[r²SCAN] BaCu4Sr (P6/mmm): volume = 23.2 A^3/atom
[GGA-PBEsol] Ca2Pd (I4/mmm): volume = 27.3 A^3/atom
[r2SCAN+rVV10] AgS2Sc (C222_1): volume = 19.6 A^3/atom
[r2SCAN+rVV10] β-Li2ZrCl6 (C2/m): volume = 22.5 A^3/atom
[GGA-PBEsol] Hf2N3Na (Immm): volume = 11.8 A^3/atom
[r2SCAN+rVV10] Cs2AgVS4 (Fddd): volume = 30.3 A^3/atom; vs lab value: volume = 30.87 Å³/atom (diffraction)
[r²SCAN] Ir2NaTi (Fm-3m): volume = 14.8 A^3/atom
[r2SCAN+rVV10] rhombohedral CuO2Sc: volume = 12.6 A^3/atom; vs lab value: volume = 12.75 Å³/atom (diffraction)
[HSE] Cs2O13Ti6 (C2/m): volume = 13.4 A^3/atom
[r2SCAN+rVV10] GeO2 (R3): volume = 16.8 A^3/atom; vs lab value: GeO2 (P42/mnm): volume = 9.21 Å³/atom (diffraction)
[r²SCAN] NiSi4 (P3m1): volume = 15.9 A^3/atom
[r²SCAN] NaBaNiGe (Cmcm): volume = 32.0 A^3/atom